DFT results

We ran LDA on Sc3GaAlN5 in Cm (on the lattice of In3GaAlN5) (remark: doubtful) and found that its hole effective mass (harmonic mean over directions) is 0.744 m_0.
We ran PBE+D3(BJ) on BaO in P4/nmm and found that its volume is 20.4 A^3/atom.
We ran PBEsol on a nanosheet of SnVSe4 and found that its cell length a is 3.479 angstrom, its unit cell dimension b is 6.566 angstrom, its average nearest-neighbour interatomic distance is 2.525 angstrom and its thickness between the outermost atoms is 3.121 angstrom.
We ran r2SCAN on C14 YMg2 in P63/mmc and found that its formation energy is -0.12 eV/atom. When YMg2 (P63/mmc) is measured, the formation enthalpy is -36.01 kJ/mol (calorimetry).